Benchmark for La3GaBr3 (Pm-3m)

### Volume
| source | value | notes |
|---|---|---|
| PET-OMat-S (machine-learned potential) | 33.08 Å³/atom | calculated |
| DFT-PBEsol | 31.46 Å³/atom | calculated |
| PET-OMAD-S (machine-learned potential) | 31.75 Å³/atom | calculated |
| r2SCAN+rVV10 | 32.53 Å³/atom | calculated |
| DFT-PBE | 33.16 Å³/atom | calculated |
| DFT-r2SCAN | 33.01 Å³/atom | calculated |
| expt. | 32.03 Å³/atom | diffraction |

### Lattice constant a
| source | value | notes |
|---|---|---|
| DFT-r2SCAN | 6.136 Å | calculated |
| DFT-PBE | 6.145 Å | calculated |
| expt. | 6.075 Å | diffraction |